[PBEsol] MnFe3Ni4 (P2/m): unit cell dimension a = 4.314 Å, b = 2.463 Å, lattice parameter c = 8.199 Å
[LDA] trigonal Zr₆TiBi₂ (P31m): density of states within about 0.4 eV of the Fermi energy = 0.869 states/eV per atom
[LDA+U] NiN2S2 (C2/m): calculated width of the largest electronic gap close to E_F = 0.326 eV, calculated HOMO-LUMO gap = 0.326 eV
[r2SCAN] MoNiAu2 (P4mm), Ag substituting for Au (next to 8 Au and 4 Mo), 1 in 16 (remark: doubtful: the cells may differ in a second way, such as a distortion that only some of them made, so their differences needn't come from the stated change): density of states within about 0.4 eV of the Fermi energy = 0.617 states/eV per atom
[r2SCAN] orthorhombic CoCuInBi (0 1 0) surface (Pmc2₁), 11.0 Å film (remark: doubtful: it includes the strain energy of another functional's geometry): surface energy σ = 0.4 J m⁻²
[r2SCANh] Ag2CdSiSe4 (I-42m), Pt substituting for Ag, 1 in 8 (remark: doubtful): M_tot per cell = 0.996 μB, maximum local spin moment = 0.448 μB
[r2SCAN] trigonal Ge₉Si₂C (P3m1), neutral Ge monovacancy (V_Ge) (site 2 of 9), 48-atom cell: average outward movement of the atoms coordinating the defect site = -0.204 Å, maximum change in position of a host atom = 0.429 Å
[r2SCAN+rVV10] A15 Fe (0 0 1) surface (Pm-3n), 11.6 Å film: E_vac − E_F = 3.8 eV [measured: Fe (Im-3m): work function 4.67 eV ((001) face)]
[HSE06] monoclinic Fe₃Co₃PdNi₉ (Pm), neutral Fe on the Ni site (Fe_Ni) (site 6 of 9), 32-atom cell, from the pure elements (remark: doubtful: it includes the strain energy of another functional's geometry): E_f = 0.4 eV
[r2SCAN] tetragonal Y₂Ir₄CuP₃ (P-4m2), neutral Y monovacancy (V_Y), 40-atom cell: average outward movement of the atoms coordinating the defect site = -0.009 Å, maximum change in position of a host atom = 0.050 Å
[PBEsol] tetragonal RhNi₄Cu₄ (0 0 1) surface (I4/mmm), 5.3 Å film: E_vac − E_F = 4.9 eV
[rev-vdW-DF2] orthorhombic Sb₂Se₃, 2D sheet, 2 layers: electron affinity = 4.5 eV [measured: Sb2Se3 (Pnma): electron affinity 4.15 eV]
[r2SCAN] tetragonal Ca₃SnO (P4/mmm): heat of formation = -1.8 eV per atom
[HSEsol] hexagonal Zr₂NiAsP (P6₃/mmc): density of states within about 0.4 eV of the Fermi energy = 0.191 states/eV per atom
[HSE06] HfIrCoIn (F-43m), (110) surface, 6.7 Å film: net magnetization = 0.2 μB/atom
[HSE06] orthorhombic SrCa₂Te₃ (Immm): atomic volume = 34 Å3/atom
[r2SCAN] monoclinic YPdAuZn₅ (C2/m) (remark: doubtful: it includes the strain energy of another functional's geometry): energy of mixing ΔE_mix (reference states: YAu₂Zn₅ and YPd₂Zn₅, both in space group Immm) = 5.717 meV/atom
[r2SCAN] tetragonal KMnCl₃ (I4/mcm), neutral Cl monovacancy (V_Cl) (2-fold site), 30-atom cell, from the pure elements (remark: doubtful: it includes the strain energy of another functional's geometry): E_f = 4.8 eV
[optPBE-vdW] triclinic MnCr₂Se₄ (P-1): maximum local spin moment = 3.845 μB
[HISS] trigonal UBi₂O₆ (11-20) surface (P-3m1), 7.7 Å film: calculated band gap = 3.7 eV
[HSE06] cubic RhZnSn (1 1 0) surface (F-43m), 8.6 Å film: calculated band gap = 0.0 eV
[r2SCAN+D3(BJ)-ATM] Mg2Zn3Se2Te3 (R3m), (11-20) surface, 6.4 Å film (remark: doubtful: it includes the strain energy of another functional's geometry): surface energy σ = 0.5 J m⁻²
[PBEsol] Ir8Pt (I4/mmm), (100) surface, 12.2 Å film: calculated band gap = 0.0 eV
[r2SCAN+SOC] cubic K₂NaIrH₆ (1 1 0) surface (Fm-3m), 5.7 Å film: ionization energy = 3.7 eV